How well do first-principles methods describe BaGe5 (Imma)?

Volume: calculated: r2SCAN 23.82 Å³/atom; r2SCAN+rVV10 23.31 Å³/atom; SevenNet-0 (machine-learned potential) 24.33 Å³/atom; PBEsol 22.73 Å³/atom | experiment: 23.24 Å³/atom (293 K, diffraction)